According to our DFT code (r2SCAN), Li-doped ZnTe (10^20.3 cm⁻³) grown at 1000 °C with an anion share of 1 (remark: in holes, at the solubility limit) has a log10 doping limit (cm⁻³) of 20.51. According to r2SCAN+rVV10, the (01-12) surface of BaZnO2 in P3121 has an E_vac − E_VBM of 4.52 eV. At the r2SCAN level, La₂Pd₂Pb in P4/mbm shows a crystal density of 9.15 g/cm^3, an energy above the convex hull of competing phases of -40 meV per atom, an energy of cohesion of 4.68 eV/atom and a Fermi-level density of states of 0.54 per eV per atom. According to r2SCAN, CsLi₂Sb in P6₃/mmc has a magnetization M of 0.00 μ_B/atom. According to r2SCAN, CdP₂H₆I₂ in C2/m has an electronic contribution to the dielectric constant from r2SCAN of 3.83. At the DFT code (LDA) level, the +2.5% strained C-terminated 3C-SiC(111) surface functionalized with ⅔ NC and ⅓ P (remark: counted from the hydrogen-terminated face) shows an additional surface stress of -5.13 N/m. According to r2SCAN, a neutral O vacancy in BaFeO3 in R3m has a change in net magnetic moment per vacancy of 2 μ_B. At the DFT code (PBEsol) level, Si: the Si(001) surface with 1 B, 1 Cl and 4 H added, structure 7bedd4 shows a ΔE vs. initial structure of -0.34 eV. According to r2SCAN+rVV10, Ga₂PTe in R3m has a calculated band gap of 0.94 eV. According to r2SCAN, Tb₂AlC₂H in R-3m has a surface energy weighted by Wulff facet area fractions of 0.81 J m-2, a proportion of the equilibrium particle surface occupied by the dominant facet type of 53 %, a flatness of the crystal's equilibrium form of 2.23, a Wulff shape elongation of 1, an equilibrium morphology sphericity of 0.76 and a formation energy E_f of 5 nm NPs of -0.431 eV/atom. At the r2SCAN+rVV10 level, the (110) surface of ScMgAu2 in Fm-3m shows a surface energy per unit area of 1.35 J m-2. At the PBE level, the (10-12) surface of CaAuSb in P63/mmc shows a surface energy per unit area of 0.47 J m-2. At the r2SCAN level, Sr₂WO₅ in Pnma shows a calculated band gap of 3.34 eV. In experiments on Sr2WO5 (Pna21), the band gap is 4.0 eV (powder, UV-vis diffuse reflectance). At the r2SCAN level, BaThRu₄B₄ in F222 shows a magnetization M of 0.00 μ_B/atom. At the VASP (PBEsol) level, Ga-doped GeSi (40% Si, [Ga] = 10^19.33 cm⁻³) grown at 900 °C (remark: in holes, at the solubility limit) shows a log10 doping limit (cm⁻³) of 20.77. According to r2SCAN, ScBe₃AlC₃ in P2₁/m has a mean atomic volume of 9.1 Å3/atom.